Computed values

We ran GGA-PBEsol on YScSi₂O₇ (C2, #5) (+2% strain applied along the [100] axis) and found that its a-axis length is 6.823 angstrom, its b-axis lattice constant is 8.619 angstrom, its lattice constant c is 4.658 angstrom, its crystallographic density Dx is 3.737 g/cm³, its avg. NN distance rNN is 1.733 angstrom and its smallest first-neighbour distance of scandium is 2.105 angstrom. When MnAu₂ (I4/mmm, #139) (under biaxial strain of -3% in the (001) plane) is calculated with GGA-PBEsol, the a-axis length is 3.244 angstrom, the crystallographic density Dx is 15.59 g/cm³, the avg. NN distance rNN is 2.706 angstrom, the smallest first-neighbour distance of manganese is 2.706 angstrom and the strain along the (001) plane normal is 4.470 %. Experiment gives unstrained MnAu2 (body-centred tetragonal, I4/mmm) a = 3.363 Å (powder, Debye-Scherrer X-ray diffraction) and a density of 15.33 g/cm³ (powder, Debye-Scherrer X-ray diffraction). We ran GGA-PBE on HgTiNSb (P3m1, #156) and found that its a-axis length is 4.356 angstrom, its lattice constant c is 5.954 angstrom, its crystallographic density Dx is 6.522 g/cm³ and its avg. NN distance rNN is 2.192 angstrom. When ilmenite-type LiNbO3 (R-3) (at 12 GPa) is calculated with GGA-PBEsol, the a-axis length is 5.069 angstrom, the lattice constant c is 13.32 angstrom, the crystallographic density Dx is 4.970 g/cm³, the avg. NN distance rNN is 1.899 angstrom, the smallest first-neighbour distance of oxygen is 1.873 angstrom and the maximum first-shell bond length around oxygen is 2.121 angstrom. Experiment gives LiNbO3 (R-3) at ambient pressure a = 5.212, c = 14.356 Å (powder, Powder X-ray Rietveld refinement). Experiment gives LiNbO3 (R3c) at ambient pressure a density of 4.64 g/cm³ (298 K). When Sr3MgPtO6 (R-3c) is calculated with GGA-PBE, the a-axis length is 9.729 angstrom, the lattice constant c is 11.23 angstrom, the crystallographic density Dx is 6.257 g/cm³ and the avg. NN distance rNN is 2.182 angstrom. Experiment gives Sr3MgPtO6 (R-3c) a = 9.648, c = 11.117 Å (K4CdCl6 type, powder, X-ray Rietveld refinement). When PbGeO2 (P4/nmm) is calculated with rev-vdW-DF2, the a-axis length is 3.804 angstrom, the lattice constant c is 9.744 angstrom, the crystallographic density Dx is 7.346 g/cm³ and the avg. NN distance rNN is 2.178 angstrom. We ran r²SCAN on Hf₂Nb₃N₅ (R3̄m, #166) (at p = 5 GPa) and found that its a-axis length is 3.137 angstrom, its lattice constant c is 38.42 angstrom, its crystallographic density Dx is 10.74 g/cm³, its avg. NN distance rNN is 2.208 angstrom, its smallest first-neighbour distance of niobium is 2.204 angstrom and its maximum first-shell bond length around niobium is 2.246 angstrom. When ordered Sn₀.₂₅Ge₀.₇₅ (P4̄m2, #115) (+1% strain applied along the [110] axis) is calculated with GGA-PBEsol, the a-axis length is 4.178 angstrom, the lattice constant c is 5.895 angstrom, the crystallographic density Dx is 5.432 g/cm³, the avg. NN distance rNN is 2.528 angstrom, the smallest first-neighbour distance of tin is 2.618 angstrom and the maximum first-shell bond length around tin is 2.618 angstrom. We ran GGA-PBE on InPb₂BiO₆ (Fm3̄m, #225) and found that its a-axis length is 8.461 angstrom, its crystallographic density Dx is 9.146 g/cm³ and its avg. NN distance rNN is 2.280 angstrom. When ordered Ba₀.₅Sr₀.₅TiO₃ (P4/mmm, #123) is calculated with GGA-PBE, the a-axis length is 3.988 angstrom, the lattice constant c is 7.972 angstrom, the crystallographic density Dx is 5.456 g/cm³, the avg. NN distance rNN is 2.146 angstrom, the smallest first-neighbour distance of strontium is 2.771 angstrom and the maximum first-shell bond length around strontium is 2.820 angstrom. We ran PBE+D3(BJ) on Cd₂Ti₂P₃Cl₃ (C2/m, #12) (at p = 3 GPa) and found that its a-axis length is 16.62 angstrom, its b-axis lattice constant is 3.522 angstrom, its lattice constant c is 6.552 angstrom, its crystallographic density Dx is 4.538 g/cm³, its avg. NN distance rNN is 2.466 angstrom and its smallest first-neighbour distance of phosphorus is 2.362 angstrom. We ran GGA-PBE on chalcopyrite CuGaSe₂ (I4̄2d, #122) (under biaxial strain of +3% in the (001) plane) and found that its a-axis length is 5.858 angstrom, its lattice constant c is 10.89 angstrom, its crystallographic density Dx is 5.174 g/cm³, its avg. NN distance rNN is 2.472 angstrom, its smallest first-neighbour distance of gallium is 2.493 angstrom and its maximum first-shell bond length around gallium is 2.493 angstrom. When unstrained CuGaSe2 (chalcopyrite, I-42d) is measured, a = 5.618, c = 11.01 Å (298 K) and the density is 5.56 g/cm³.